Calculated properties

Calculations on a neutral Ga monovacancy (V_{Ga}) (5-fold site) in SrRhGa6 [P4/mmm] (periodic cell with 32 atoms) with PBEsol yield an electronic density of states near the Fermi level (within about 0.4 eV) of 0.393 states/eV per atom.
With v2-sregTM, we obtain for Ti3In2Se6 [C2/m] an electronic density of states near the Fermi level (within about 0.4 eV) of 0.575 states/eV per atom.
Calculations on Cr at the Fe position (Cr_{Fe}) (site 1 of 3) in Fe6Pt3PdNi2 [P4/mmm] (16.7% Cr substitution) with HISS yield an electronic density of states near the Fermi level (within about 0.4 eV) of 0.369 states/eV per atom, a near-E_F spin polarization of -29.89 %, a net spin magnetisation per cell of 21.9 Bohr magnetons and a maximum site-projected spin moment of 3.446 Bohr magnetons.
With LDA, we obtain for a neutral O interstitial in YCu7O12 [Im-3] (40-atom cell) an electronic density of states near the Fermi level (within about 0.4 eV) of 0.400 states/eV per atom.
Calculations on Ti5Ir6Zn [C2/m] with HSE06 yield an electronic density of states near the Fermi level (within about 0.4 eV) of 0.419 states/eV per atom.
With r²SCAN, we obtain for Al at the Si position (Al_{Si}) in Ca5AuSi2 [Fmmm] (substitution level 1/8) an electronic density of states near the Fermi level (within about 0.4 eV) of 0.571 states/eV per atom.
With PBEsol, we obtain for Sc at the Sr position (Sc_{Sr}) in Sr2TiTaO6 [Fm-3m] (substitution level 1/8) (remark: doubtful: the cell's symmetry or starting geometry may have kept it from a lower structure) an electronic density of states near the Fermi level (within about 0.4 eV) of 0.359 states/eV per atom.
With AM05, we obtain for Zr at the In position (Zr_{In}) in D019 Ti3In (25% Zr substitution) an electronic density of states near the Fermi level (within about 0.4 eV) of 1.245 states/eV per atom.
With HSE06, we obtain for Si at the Ge position (Si_{Ge}) (site 2 of 3) in Sr2Pd3InGe4 [C222] (substitution level 1/12) an electronic density of states near the Fermi level (within about 0.4 eV) of 0.344 states/eV per atom.
Calculations on Mo at the Cr position (Mo_{Cr}) in WCr4Ga [F-43m] (substitution level 1/16) with rev-vdW-DF2 yield an electronic density of states near the Fermi level (within about 0.4 eV) of 0.744 states/eV per atom.
With TM, we obtain for Hf at the Ti position (Hf_{Ti}) in MgTiCu4In2 [P4/mmm] (substitution level 1/4) an electronic density of states near the Fermi level (within about 0.4 eV) of 0.345 states/eV per atom.
With TASK, we obtain for MnFe5Ni4 [P4/mmm] an electronic density of states near the Fermi level (within about 0.4 eV) of 0.578 states/eV per atom, a near-E_F spin polarization of -57.77 % and a maximum site-projected spin moment of 3.632 Bohr magnetons.
With PBEsol, we obtain for a neutral Ge monovacancy (V_{Ge}) in SrRuGe3 [P6_3/mmc] (periodic cell with 30 atoms) (remark: doubtful: the average over energy may be far from the value at the Fermi level itself, and can even change the other way) an electronic density of states near the Fermi level (within about 0.4 eV) of 0.401 states/eV per atom.
With r²SCAN, we obtain for Ag at the Ti position (Ag_{Ti}) in B2 TiCo [Pm-3m] (25% Ag substitution) (remark: doubtful) an electronic density of states near the Fermi level (within about 0.4 eV) of 0.814 states/eV per atom, a near-E_F spin polarization of 9.91 %, a net spin magnetisation per cell of 2.734 Bohr magnetons and a maximum site-projected spin moment of 1.293 Bohr magnetons.
With HSE06, we obtain for Mg15PbGe8 [I-4m2] an electronic density of states near the Fermi level (within about 0.4 eV) of 0.210 states/eV per atom.
Calculations on Zn substituting for Ir in L10 VIr [P4/mmm] (1 in 16) with HSE06 (remark: doubtful: the cells may differ in a second way, such as a distortion that only some of them made, so their differences needn't come from the stated change) yield an electronic density of states near the Fermi level (within about 0.4 eV) of 0.552 states/eV per atom.
Calculations on Au5AgSb [P4/mmm] with r2SCAN+rVV10 yield an electronic density of states near the Fermi level (within about 0.4 eV) of 0.345 states/eV per atom.
Calculations on S at the O position (S_{O}) in Sc9In3O2 [P-3m1] (substitution level 1/4) with SG4 yield an electronic density of states near the Fermi level (within about 0.4 eV) of 0.900 states/eV per atom.
With PBEsol, we obtain for vanadium at the Mn position in theta-MnN (substitution level 1/16) an electronic density of states near the Fermi level (within about 0.4 eV) of 0.559 states/eV per atom, a near-E_F spin polarization of -3.53 % and a maximum site-projected spin moment of 2.737 Bohr magnetons.
Calculations on Rh3Cu [I4/mmm] with PBEsol yield an electronic density of states near the Fermi level (within about 0.4 eV) of 1.471 states/eV per atom.
With r²SCAN, we obtain for YbNiC2 [Amm2] (remark: 4f moments left out) an electronic density of states near the Fermi level (within about 0.4 eV) of 0.134 states/eV per atom and a maximum site-projected spin moment of 0.000 Bohr magnetons.
Calculations on a neutral Si monovacancy (V_{Si}) in LaAu2GaSi [P4/nmm] (periodic cell with 40 atoms) with PBEsol yield an electronic density of states near the Fermi level (within about 0.4 eV) of 0.423 states/eV per atom.
Calculations on bcc Cr with r2SCAN+rVV10 yield an electronic density of states near the Fermi level (within about 0.4 eV) of 0.673 states/eV per atom.
Calculations on a neutral Cu-on-P antisite in YCuP [P63/mmc] (24-atom cell) with r²SCAN yield an electronic density of states near the Fermi level (within about 0.4 eV) of 0.539 states/eV per atom.
With HSE06, we obtain for Sb at the As position (Sb_{As}) in Th3P4-type Pa3As4 (substitution level 1/16) an electronic density of states near the Fermi level (within about 0.4 eV) of 0.998 states/eV per atom.
Calculations on Zr substituting for Ta in TaTi3Si2Ge2 [Pmm2] (1 in 4) with PBEsol yield an electronic density of states near the Fermi level (within about 0.4 eV) of 0.588 states/eV per atom.
With MGGAC, we obtain for Sr substituting for Np in NpAl2 [Fd-3m] (12.5% Sr) an electronic density of states near the Fermi level (within about 0.4 eV) of 0.837 states/eV per atom, a near-E_F spin polarization of 33.16 %, a net spin magnetisation per cell of 27.62 Bohr magnetons and a maximum site-projected spin moment of 3.983 Bohr magnetons.
Calculations on TiWRh3Co3 [P-4m2] with PBEsol yield an electronic density of states near the Fermi level (within about 0.4 eV) of 0.855 states/eV per atom.
With TM, we obtain for Zn at the Cu position (Zn_{Cu}) in TiCoCuAl [F-43m] (substitution level 1/8) an electronic density of states near the Fermi level (within about 0.4 eV) of 0.726 states/eV per atom.
With PBEsol, we obtain for Co4N [Pm-3m] an electronic density of states near the Fermi level (within about 0.4 eV) of 1.214 states/eV per atom, a near-E_F spin polarization of -69.77 % and a maximum site-projected spin moment of 1.920 Bohr magnetons. When Co4N (Pm-3m) is measured, the ordered moment is 1.43 μB (film, for Co, 300 K, XMCD).
With r2SCAN+D3(BJ), we obtain for Cl at the Se position (Cl_{Se}) (next to 1 Ca and 5 La) in CaLa4Se5 [I4/m] (substitution level 1/15) an electronic density of states near the Fermi level (within about 0.4 eV) of 0.523 states/eV per atom.
With r2SCAN+rVV10, we obtain for Ti4Ni2O [Fd-3m] an electronic density of states near the Fermi level (within about 0.4 eV) of 0.758 states/eV per atom, a near-E_F spin polarization of 20.99 % and a maximum site-projected spin moment of 0.445 Bohr magnetons.